Simulation summary

Crystal & Space group & Case & lab value & Theory & Remark & Electron effective mass [mₑ] \\
\hline
Sr2HfTiO6 & I4/m & +3.6% biaxial strain in the (001) plane & - & GGA-PBE & - & 0.76 \\
ZrTiO4 & I-4m2 & - & - & GGA-PBE & - & 0.78 \\
ordered Mg$_{0.5}$Zn$_{0.5}$O & #156 & +3% biaxial strain in the (0001) plane & - & GLLB-SC & - & 0.32 \\
HfGeO4 & R-3m & on the lattice of HfZrO4 & - & GGA-PBE & - & 0.29 \\
YNaF$_4$ & #166 & - & - & LDA & - & 0.56 \\
CdZnSe2 & P-4m2 & +2% biaxial strain in the (001) plane & - & GGA-PBEsol & - & 0.07 \\
PtSe2 & - & sheet & - & r²SCAN & - & 0.31 \\
Rb$_3$Ge$_3$Br$_2$ClI$_6$ & #8 & +1.5% biaxial strain in the (001) plane & - & GGA-PBE & - & 0.07 \\
NbTiBaKO$_6$ & #216 & - & - & mBJ & doubtful & 0.66 \\
scheelite-type ReNaO$_4$ & - & - & - & RPBE & - & 3.19 \\
fluorite HfO$_2$ & - & - & - & WC & - & 0.79 \\
cubic CaTiO3 & Pm-3m & - & - & r²SCAN & - & 0.59 \\
ScLaSi$_2$O$_7$ & #5 & at 16 GPa & - & GGA-PBEsol & doubtful & 0.83 \\
Ti$_3$N$_2$O$_3$ & #8 & +0.5% biaxial strain in the (010) plane & - & GGA-PBE & - & 0.88 \\
double perovskite ReSr$_2$LiO$_6$ & #225 & +1% uniaxial strain along [111] & - & r²SCAN & - & 0.98 \\
ordered Sn$_{0.375}$Si$_{0.625}$ & #15 & - & - & LDA & - & 0.24 \\
Te$_2$MoO$_9$ & #65 & - & - & GGA-PBE & doubtful: the gap is so narrow that the bands may be inverted & 0.35 \\
Th$_2$N$_2$BrCl & #11 & +3% biaxial strain in the (001) plane & - & r²SCAN & - & 0.80 \\
HfPtS4 & C2/m & - & - & r²SCAN+rVV10 & - & 0.40 \\
AlScO$_3$ & #155 & - & - & GGA-PBEsol & - & 1.80 \\
ordered MoS$_{1.5}$Se$_{0.5}$ & #156 & +3.6% shear strain between [11-20] and [0001] & - & PBE+D3(BJ) & doubtful & 0.57 \\
ordered AlAs$_{0.6}$Sb$_{0.4}$ & #5 & - & - & GGA-PBE & doubtful & 0.34 \\
Cd3Mg4O7 & Imm2 & -1% uniaxial strain along [010] & - & mBJ & - & 0.40 \\
MoSSe & - & isolated sheet, +1% biaxial strain in its plane & - & r²SCAN & - & 0.44 \\
ordered Sn$_{0.25}$Si$_{0.75}$O$_2$ & #10 & - & - & GGA-PBE & - & 0.39 \\
ZnCa$_4$O$_5$ & #87 & - & - & revPBE & - & 0.40 \\
ordered ZnS$_{0.6}$Se$_{0.4}$ & #8 & - & - & LDA & - & 0.12 \\
ordered In$_{0.5}$Al$_{0.5}$N & #31 & - & - & GGA-PBE & - & 0.17 \\
In3GaAlP5 & Imm2 & shear strain of +5.4% between the [100] and [010] directions & - & LAK & - & 0.18 \\
wurtzite ZnS & - & -3.6% uniaxial strain along [11-20] & unstrained ZnS (P63mc): electron mass 0.28 m_e (experimental value quoted from Madelung's 1992 compilation) & GGA-PBEsol & - & 0.17 \\
ScTaO4 & P-4m2 & - & - & GGA-PBE & doubtful & 0.66 \\
HgZn3S4 & P3m1 & -1.5% biaxial strain in the (0001) plane & - & GGA-PBE & - & 0.13 \\